Computed values

According to GW (G₀W₀@HSE06), MgGeO3 in R32 (on the lattice of MgSiO3) has a calculated band-gap energy of 7.5 eV. Measurements on unstrained MgGeO3 (Pbca) find an optical gap of 5.68 eV (polycrystal, 295 K, diffuse reflectance).
At the DFT-HSE06 level, trigonal GaSb$_{2}$BAs$_{4}$ in No. 156 (lattice parameters set to GaAl$_{2}$BAs$_{4}$ values) shows a calculated band-gap energy of 0.0 eV.
At the RS-DDH level, scheelite CaWO$_{4}$ (-0.75% (001) biaxial strain) shows a calculated band-gap energy of 6.7 eV.
According to optB88-vdW, tetragonal ScZrN$_{2}$ in No. 123 has a calculated band-gap energy of 0.0 eV.